First-principles data

Formula & Space group & Case & Method & Remark & Result & experiment \\
\hline
tetragonal ordered W$_{0.5}$Mo$_{0.5}$Si & #99 & - & r²SCAN & - & lattice constant a 3.176 Å; lattice constant c 5.534 Å; density 9.994 g/cm³; mean distance to the nearest neighbour 2.571 Å; shortest distance between two atoms 2.568 Å & - \\
trigonal Ta$_{2}$W$_{2}$SSe$_{7}$ & #156 & bismuth-on-selenium substitution (site 3 of 7), 1/21 substitution & r2SCAN+D3(BJ) & - & lattice constant a 3.359 Å; lattice constant c 25.99 Å; mean distance from the doped site to its 3 nearest neighbours 2.879 Å; change in volume per atom 0.999 % & - \\
rhombohedral HfNiSi & #166 & zirconium-on-hafnium substitution (10-fold site), 25% Zr-doped & HSE06 & - & lattice constant a 4.089 Å; mean distance from the doped site to its 10 nearest neighbours 2.727 Å; change in volume per atom 0.329 % & - \\
delafossite PdCoO$_{2}$ & #166 & rhodium-on-palladium substitution, 14.3% Rh-doped & r²SCAN & - & lattice constant a 2.820 Å; lattice constant c 17.75 Å; mean distance from the doped site to its 2 nearest neighbours 1.996 Å; change in volume per atom -0.424 % & - \\
tetragonal Sm$_{2}$SbO$_{2}$ & #139 & - & GGA-PBEsol & - & lattice constant a 3.878 Å; lattice constant c 13.44 Å; density 7.469 g/cm³; mean distance to the nearest neighbour 2.507 Å; shortest distance between two atoms 2.253 Å & a = 3.922 Å (single crystal, 293 K, single-crystal X-ray diffraction) \\
HfZrNb2Sn2 & I4mm & Ga substituting for Sn (next to 4 Hf, 4 Nb and 1 Zr), 1 in 10 & r²SCAN & - & lattice constant a 4.026 Å; lattice constant c 15.41 Å; mean distance from the doped site to its 9 nearest neighbours 2.815 Å; change in volume per atom -1.164 % & - \\
orthorhombic BaSrSnO$_{4}$ & #63 & lanthanum-on-strontium substitution, 1/6 substitution & r²SCAN & - & lattice constant a 5.846 Å; lattice constant b 13.01 Å; lattice constant c 5.850 Å; mean distance from the doped site to its 9 nearest neighbours 2.713 Å; change in volume per atom 1.428 % & - \\
rhombohedral K$_{3}$LaBr$_{6}$ & #148 & strontium-on-potassium substitution (site 1 of 2), 1/12 substitution & r²SCAN & - & lattice constant a 8.272 Å; lattice constant c 20.62 Å; mean distance from the doped site to its 6 nearest neighbours 3.088 Å; change in volume per atom -0.410 % & - \\
trigonal Fe$_{2}$Si & #164 & lead-on-silicon substitution, 1/12 substitution & r²SCAN & doubtful & lattice constant a 3.992 Å; lattice constant c 4.970 Å; mean distance from the doped site to its 8 nearest neighbours 2.625 Å; change in volume per atom 7.751 % & - \\
hafnon (HfSiO$_{4}$) & - & bromine-on-oxygen substitution, 1/24 substitution & r²SCAN & - & lattice constant a 6.640 Å; lattice constant c 6.053 Å; mean distance from the doped site to its nearest neighbour 2.439 Å; change in volume per atom 4.076 % & - \\
orthorhombic Cu$_{2}$ZnSiS$_{2}$Se$_{2}$ & #42 & boron-on-silicon substitution, 1/4 substitution & r²SCAN & - & lattice constant a 7.431 Å; lattice constant b 7.595 Å; lattice constant c 10.77 Å; mean distance from the doped site to its 4 nearest neighbours 2.029 Å; change in volume per atom -2.381 % & - \\
cubic Ti$_{2}$C & - & boron-on-carbon substitution, 6.25% B-doped & GGA-PBEsol & - & lattice constant a 8.563 Å; mean distance from the doped site to its 6 nearest neighbours 2.143 Å; change in volume per atom 0.482 % & - \\
hexagonal EuAg$_{5}$ & #191 & - & GGA-PBEsol & - & lattice constant a 5.549 Å; lattice constant c 4.580 Å & a = 5.62, c = 4.644 Å (diffraction) \\
In5NP3As & R3m & - & r²SCAN & - & lattice constant a 4.081 Å; lattice constant c 50.18 Å; density 5.202 g/cm³; mean distance to the nearest neighbour 2.448 Å; shortest distance between two atoms 2.171 Å & - \\
tetragonal Fe$_{6}$Co$_{3}$Pt$_{2}$Ni & #99 & - & GGA-PBEsol & - & lattice constant a 2.686 Å; lattice constant c 19.58 Å & - \\
cubic Sc$_{2}$IrCu & #225 & - & r²SCAN & - & lattice constant a 6.443 Å & - \\
orthorhombic Nb$_{2}$MoReS$_{8}$ & #44 & selenium-on-sulfur substitution (site 3 of 4), 1/16 substitution & r2SCAN+D3(BJ) & - & lattice constant a 3.289 Å; lattice constant b 24.16 Å; lattice constant c 5.633 Å; mean distance from the doped site to its 3 nearest neighbours 2.588 Å; change in volume per atom 1.218 % & - \\
tetragonal Au$_{5}$AgGa$_{2}$ & #140 & palladium-on-silver substitution, 1/4 substitution & r²SCAN & - & lattice constant a 7.070 Å; lattice constant c 10.99 Å; mean distance from the doped site to its 10 nearest neighbours 2.839 Å; change in volume per atom -0.482 % & - \\
tetragonal MnPd$_{12}$Au$_{3}$ & #123 & copper-on-palladium substitution (site 5 of 5), 1/24 substitution & r²SCAN & - & lattice constant a 3.927 Å; lattice constant c 15.86 Å; mean distance from the doped site to its 12 nearest neighbours 2.771 Å; change in volume per atom -0.629 % & - \\
monoclinic ordered Ge$_{0.6875}$Si$_{0.3125}$ & #8 & - & r²SCAN & - & lattice constant a 6.845 Å; lattice constant b 3.953 Å; lattice constant c 25.93 Å & - \\
Sn3O4 & P21/c & - & r2SCAN+rVV10 & - & lattice constant a 8.143 Å; lattice constant b 4.843 Å; lattice constant c 5.751 Å & - \\
CdAlSbTe & R3m & - & r²SCAN & - & lattice constant a 4.462 Å; lattice constant c 22.26 Å & - \\
stannite Cu$_{2}$ZnGeTe$_{4}$ & - & niobium-on-copper substitution, 1/8 substitution & r²SCAN & - & lattice constant a 6.082 Å; lattice constant c 12.12 Å; mean distance from the doped site to its 4 nearest neighbours 2.689 Å; change in volume per atom 2.912 % & - \\
monoclinic Pt$_{4}$Pd$_{3}$Sb & #12 & lead-on-antimony substitution, 1/4 substitution & r²SCAN & - & lattice constant a 5.661 Å; lattice constant b 5.661 Å; lattice constant c 8.372 Å; mean distance from the doped site to its 12 nearest neighbours 2.849 Å; change in volume per atom 0.498 % & - \\